{"formula": "L12 Ni₃Al", "case": "+2% uniaxial strain along [001], other dimensions held", "lab value": "unstrained Ni3Al (cubic Cu3Au type (L1_2), Pm-3m): ordered moment = 0.075 μB (for Ni, magnetisation)", "xc": "DFT (r2SCAN)", "average DOS within approximately ±0.2 eV of the Fermi level [states/eV per atom]": 0.567, "mean carrier speed at the Fermi energy [10⁵ m/s]": 3.097, "spin polarization near the Fermi level [%]": -62.48, "maximum local spin moment [μB]": 0.355, "elastic strain energy [meV atom⁻¹]": 3.682, "stress along the uniaxial loading direction (positive for tension) [GPa]": 5.266}
{"formula": "beta-MoB", "sg": "Cmcm, orthorhombic", "case": "+2.4% biaxial strain in the (100) plane", "xc": "revTPSS", "average DOS within approximately ±0.2 eV of the Fermi level [states/eV per atom]": 0.468, "mean carrier speed at the Fermi energy [10⁵ m/s]": 5.783, "elastic strain energy [meV atom⁻¹]": 22.02, "avg. in-plane stress (+ = tension) [GPa]": 14.05}
{"formula": "HfZr₂CN₂", "sg": "Imm2, orthorhombic", "xc": "DFT (PBEsol)", "average DOS within approximately ±0.2 eV of the Fermi level [states/eV per atom]": 0.279, "G_VRH [GPa]": 177.1, "Young's modulus E in the Hill approximation [GPa]": 433.7, "direction-averaged Drude plasma frequency [eV]": 6.943, "directionally averaged resistivity–mean free path product [10⁻¹⁶ Ω m²]": 9.224, "ν_VRH": 0.225}
{"formula": "Nb-Ru-Ir compound Nb₃Ru₄Ir", "sg": "I4/mmm, tetragonal", "xc": "DFT (r2SCAN)", "average DOS within approximately ±0.2 eV of the Fermi level [states/eV per atom]": 0.992}
{"formula": "Y₂BiO₂ (yttrium bismuth oxide)", "sg": "I4/mmm, tetragonal", "case": "+4.5% uniaxial strain along [100], other dimensions held", "xc": "mBEEF", "average DOS within approximately ±0.2 eV of the Fermi level [states/eV per atom]": 0.123, "stress along the uniaxial loading direction (positive for tension) [GPa]": 5.457}
{"formula": "1T-TiSe₂", "sg": "P3̄m1, trigonal", "case": "+2.4% uniaxial strain along [1-100]", "xc": "DFT-LDA", "average DOS within approximately ±0.2 eV of the Fermi level [states/eV per atom]": 0.344, "mean carrier speed at the Fermi energy [10⁵ m/s]": 4.174, "elastic strain energy [meV atom⁻¹]": 3.617, "stress along the uniaxial loading direction (positive for tension) [GPa]": 2.598}
{"formula": "Ti₂ZnN MAX phase", "xc": "TM", "average DOS within approximately ±0.2 eV of the Fermi level [states/eV per atom]": 0.542}
{"formula": "Ta₂Ru₂CN", "sg": "Pm, monoclinic", "xc": "hybrid DFT (HSE06)", "average DOS within approximately ±0.2 eV of the Fermi level [states/eV per atom]": 0.342}
{"formula": "HfNiP (hafnium nickel phosphide)", "sg": "P6̄m2, hexagonal", "case": "+1.2% biaxial strain in the (0001) plane", "xc": "r²SCAN-L", "average DOS within approximately ±0.2 eV of the Fermi level [states/eV per atom]": 0.555, "mean carrier speed at the Fermi energy [10⁵ m/s]": 4.101, "elastic strain energy [meV atom⁻¹]": 4.396, "avg. in-plane stress (+ = tension) [GPa]": 4.455}
{"formula": "B2 CoGa", "sg": "Pm-3m", "case": "at 9 GPa", "xc": "AM05", "average DOS within approximately ±0.2 eV of the Fermi level [states/eV per atom]": 0.673, "mean carrier speed at the Fermi energy [10⁵ m/s]": 2.765}
{"formula": "Fe₃Rh₄Ge (iron rhodium germanide)", "sg": "P4/mmm, tetragonal", "case": "at 8 GPa", "xc": "vdW-DF2", "average DOS within approximately ±0.2 eV of the Fermi level [states/eV per atom]": 0.854, "spin polarization near the Fermi level [%]": -65.81, "maximum local spin moment [μB]": 3.059}
{"formula": "Ba-Zn-Ag compound Ba₂Zn₃Ag", "sg": "R3̄m, rhombohedral", "xc": "TPSS", "average DOS within approximately ±0.2 eV of the Fermi level [states/eV per atom]": 0.880}
{"formula": "Ba2Au", "sg": "R-3m", "case": "on the lattice of Ba2Pt", "xc": "DFT (PBEsol)", "average DOS within approximately ±0.2 eV of the Fermi level [states/eV per atom]": 0.929, "mean carrier speed at the Fermi energy [10⁵ m/s]": 3.803, "direction-averaged Drude plasma frequency [eV]": 3.156, "intraband plasma frequency ω_p (E ∥ ab) [eV]": 2.970, "c-axis unscreened plasma energy [eV]": 3.498, "directionally averaged resistivity–mean free path product [10⁻¹⁶ Ω m²]": 21.11}
{"formula": "LaAuIn₂Si (lanthanum gold indium silicide)", "sg": "Imm2, orthorhombic", "xc": "hybrid DFT (HSE06)", "average DOS within approximately ±0.2 eV of the Fermi level [states/eV per atom]": 0.248}
{"formula": "Nb3CN2", "sg": "Amm2", "xc": "DFT-LDA", "average DOS within approximately ±0.2 eV of the Fermi level [states/eV per atom]": 0.262}
{"formula": "Y-Rh-Pt compound YRhPt", "sg": "Imma, orthorhombic", "xc": "HSE12s", "average DOS within approximately ±0.2 eV of the Fermi level [states/eV per atom]": 0.716}